First-principles data

crystal; space group; system; functional; remark; result; experiment
AsSb2Se4; R-3m; -; r2SCAN+rVV10; -; "density 5.898 g cm⁻³; nearest-neighbor distance averaged over all atoms 2.780 Å; a-axis lattice constant 4.110 Å; c lattice constant 36.62 Å; average Se-site bond length (first coordination sphere) 2.854 Å"; -
As2AlN3; Cm; -; DFT-PBEsol; -; "density 4.667 g cm⁻³; nearest-neighbor distance averaged over all atoms 1.889 Å; a-axis lattice constant 11.66 Å; unit-cell parameter b 3.043 Å; c lattice constant 9.071 Å; angle β between the conventional lattice vectors a and c 104.7 degrees"; -
FeCo4AgGa2; P4/mmm; -; DFT-PBEsol; -; "density 9.456 g cm⁻³; nearest-neighbor distance averaged over all atoms 2.454 Å; a-axis lattice constant 3.968 Å; c lattice constant 6.011 Å; mean bond length between the Co site and its 14 nearest neighbours 2.654 Å"; -
Pb2BiNbO6; C2/m; -; DFT-r2SCAN; -; "density 8.961 g cm⁻³; nearest-neighbor distance averaged over all atoms 2.130 Å; a-axis lattice constant 10.10 Å; unit-cell parameter b 5.888 Å; c lattice constant 6.134 Å; angle β between the conventional lattice vectors a and c 124.4 degrees"; -
Ti3V3MoCo; Fmmm; -; DFT-r2SCAN; -; "density 6.521 g cm⁻³; nearest-neighbor distance averaged over all atoms 2.425 Å; a-axis lattice constant 9.457 Å; unit-cell parameter b 9.647 Å; c lattice constant 10.08 Å"; -
Xe; P63/mmc; at 4 GPa; HSE06+D3; -; "density 5.074 g cm⁻³; nearest-neighbor distance averaged over all atoms 3.931 Å; minimum Xe–neighbor distance d_min 3.931 Å"; Xe (fcc, Fm-3m) at ambient pressure: density 3.78 g/cm³ (4 K)
Cu4Cd2SiGeS8; Amm2; -; DFT-r2SCAN; -; "density 4.466 g cm⁻³; nearest-neighbor distance averaged over all atoms 2.262 Å; a-axis lattice constant 7.747 Å; unit-cell parameter b 7.751 Å; c lattice constant 10.36 Å; mean bond length between the Cd site and its 4 nearest neighbours 2.549 Å"; -
CoAg5; Cmmm; -; DFT-r2SCAN; not the ground state; "density 10.02 g cm⁻³; nearest-neighbor distance averaged over all atoms 2.806 Å; a-axis lattice constant 3.912 Å; unit-cell parameter b 12.32 Å; c lattice constant 4.117 Å; mean bond length between the Co site and its 12 nearest neighbours 2.841 Å"; -
ordered GaTe0.25S0.75; C2/m; P1 order with 50% unlike pairs; rev-vdW-DF2; -; "density 4.293 g cm⁻³; nearest-neighbor distance averaged over all atoms 2.400 Å; a-axis lattice constant 12.92 Å; unit-cell parameter b 7.459 Å; c lattice constant 8.350 Å; angle β between the conventional lattice vectors a and c 104.9 degrees"; -
Mg2GeSe4; Fd-3m; +0.75% biaxial strain in the (001) plane; DFT-r2SCAN; -; "density 4.478 g cm⁻³; nearest-neighbor distance averaged over all atoms 2.492 Å; minimum distance from Mg to its nearest neighbors 2.682 Å; longest Mg bond length in the first coordination shell 2.702 Å; εzz (z normal to the (001) plane) -0.812 %"; -
FeSb2O6; P-31m; P-31m order with 33% unlike pairs; DFT-r2SCAN; -; "density 6.002 g cm⁻³; nearest-neighbor distance averaged over all atoms 1.991 Å; a-axis lattice constant 5.182 Å; c lattice constant 9.407 Å"; -
ZrTiNi2Au2Al2; P3m1; -; DFT-r2SCAN; -; "density 9.238 g cm⁻³; nearest-neighbor distance averaged over all atoms 2.498 Å; a-axis lattice constant 4.220 Å; c lattice constant 8.209 Å; average Ti-site bond length (first coordination sphere) 2.407 Å"; -
TiMnPtIn; F-43m; -; DFT-r2SCAN; doubtful; "density 10.37 g cm⁻³; nearest-neighbor distance averaged over all atoms 2.779 Å; a-axis lattice constant 6.418 Å; mean bond length between the In site and its 8 nearest neighbours 2.779 Å"; -
CdAlH5; Immm; -; DFT-HSE06; -; "density 3.216 g cm⁻³; nearest-neighbor distance averaged over all atoms 1.741 Å; a-axis lattice constant 3.406 Å; unit-cell parameter b 6.129 Å; c lattice constant 7.144 Å; average H-site bond length (first coordination sphere) 1.723 Å"; -
LuAsO4; P4/nbm; -; DFT-PBEsol; -; "density 7.819 g cm⁻³; nearest-neighbor distance averaged over all atoms 1.829 Å; a-axis lattice constant 5.346 Å; c lattice constant 4.665 Å; mean bond length between the As site and its 4 nearest neighbours 1.732 Å"; -
Ru2CoPtNi2; P4mm; -; DFT-PBEsol; -; "density 13.06 g cm⁻³; nearest-neighbor distance averaged over all atoms 2.536 Å; a-axis lattice constant 2.605 Å; c lattice constant 10.75 Å; mean bond length between the Ru site and its 12 nearest neighbours 2.564 Å"; -
CaLa3Au2Si2; P1; -; DFT-r2SCAN; -; "density 7.001 g cm⁻³; nearest-neighbor distance averaged over all atoms 2.965 Å; a-axis lattice constant 7.544 Å; unit-cell parameter b 7.547 Å; c lattice constant 8.482 Å; mean bond length between the Au site and its 2 nearest neighbours 2.830 Å"; -
PdNiSn; P4/nmm; -; DFT-r2SCAN; -; "density 9.885 g cm⁻³; nearest-neighbor distance averaged over all atoms 2.579 Å; a-axis lattice constant 3.818 Å; c lattice constant 6.541 Å; mean bond length between the Sn site and its 9 nearest neighbours 2.647 Å"; -
ZrCoNiCu; Pmmm; -; DFT-PBEsol; -; "density 8.818 g cm⁻³; nearest-neighbor distance averaged over all atoms 2.557 Å; a-axis lattice constant 3.476 Å; unit-cell parameter b 3.751 Å; c lattice constant 3.935 Å; mean bond length between the Zr site and its 12 nearest neighbours 2.633 Å"; -
Sc4SiSe3; Cmmm; -; DFT-r2SCAN; -; "density 4.499 g cm⁻³; nearest-neighbor distance averaged over all atoms 2.685 Å; a-axis lattice constant 7.784 Å; unit-cell parameter b 10.96 Å; c lattice constant 3.849 Å; mean bond length between the Si site and its 6 nearest neighbours 2.646 Å"; -
Zr4C2PO; R-3m; -; DFT-r2SCAN; -; "density 6.387 g cm⁻³; nearest-neighbor distance averaged over all atoms 2.368 Å; a-axis lattice constant 3.384 Å; c lattice constant 34.27 Å; mean bond length between the P site and its 6 nearest neighbours 2.631 Å"; -
Ta4Mn3; I4/mmm; -; DFT-r2SCAN; -; "density 14.30 g cm⁻³; nearest-neighbor distance averaged over all atoms 2.641 Å; a-axis lattice constant 3.068 Å; c lattice constant 21.93 Å; mean bond length between the Mn site and its 8 nearest neighbours 2.646 Å"; -
L12 Fe3Pt; Pm-3m; -; DFT-PBEsol; -; "density 11.99 g cm⁻³; nearest-neighbor distance averaged over all atoms 2.609 Å; a-axis lattice constant 3.689 Å; minimum Pt–neighbor distance d_min 2.609 Å"; a = 3.727 Å
ordered Hg0.5Zn0.5Se0.5Te0.5; P1; P1 order with 58% unlike pairs; DFT-HSE06; -; "density 6.765 g cm⁻³; nearest-neighbor distance averaged over all atoms 2.579 Å; a-axis lattice constant 7.505 Å; unit-cell parameter b 7.545 Å; c lattice constant 8.691 Å"; -
C10H12N4O5Te; P1; -; HSE06+D3; -; "density 2.134 g cm⁻³; nearest-neighbor distance averaged over all atoms 1.165 Å; a-axis lattice constant 5.311 Å; unit-cell parameter b 7.057 Å; c lattice constant 9.210 Å; mean bond length between the Te site and its 2 nearest neighbours 2.089 Å"; -
CeBiTe; P4/nmm; -; DFT-PBEsol; -; "density 8.891 g cm⁻³; nearest-neighbor distance averaged over all atoms 3.178 Å; a-axis lattice constant 4.413 Å; c lattice constant 9.142 Å; mean bond length between the Ce site and its 9 nearest neighbours 3.297 Å"; a = 4.459, c = 9.472 Å (single crystal, 298 K, single-crystal X-ray diffraction)
K3AuGe4; Pmmn; -; DFT-r2SCAN; -; "density 4.140 g cm⁻³; nearest-neighbor distance averaged over all atoms 2.840 Å; a-axis lattice constant 6.690 Å; unit-cell parameter b 11.89 Å; c lattice constant 6.098 Å; mean bond length between the K site and its 12 nearest neighbours 3.673 Å"; a = 6.655, b = 11.911, c = 6.081 Å (on the paper's own axes)
ordered PbHf0.25Zr0.75S3; Pm; -; DFT-HSE06; -; "density 5.604 g cm⁻³; nearest-neighbor distance averaged over all atoms 2.570 Å; a-axis lattice constant 9.269 Å; unit-cell parameter b 3.777 Å; c lattice constant 14.10 Å; angle β between the conventional lattice vectors a and c 90.09 degrees"; -
CrRh6Ru; P4/mmm; -; DFT-PBEsol; -; "density 12.04 g cm⁻³; nearest-neighbor distance averaged over all atoms 2.651 Å; a-axis lattice constant 3.758 Å; c lattice constant 7.528 Å; mean bond length between the Ru site and its 12 nearest neighbours 2.666 Å"; -
SrAlB2O6; R-3; -; DFT-PBEsol; -; "density 3.576 g cm⁻³; nearest-neighbor distance averaged over all atoms 1.541 Å; a-axis lattice constant 4.841 Å; c lattice constant 15.94 Å; mean bond length between the Al site and its 6 nearest neighbours 1.898 Å"; -
CaTaNbCo3; I4/mmm; -; DFT-PBEsol; -; "density 8.696 g cm⁻³; nearest-neighbor distance averaged over all atoms 2.605 Å; a-axis lattice constant 4.359 Å; c lattice constant 19.73 Å; average Co-site bond length (first coordination sphere) 2.680 Å"; -
TaMo4; C2/m; -; DFT-r2SCAN; -; "density 11.65 g cm⁻³; nearest-neighbor distance averaged over all atoms 2.725 Å; a-axis lattice constant 13.08 Å; unit-cell parameter b 4.485 Å; c lattice constant 2.770 Å; angle β between the conventional lattice vectors a and c 98.00 degrees"; -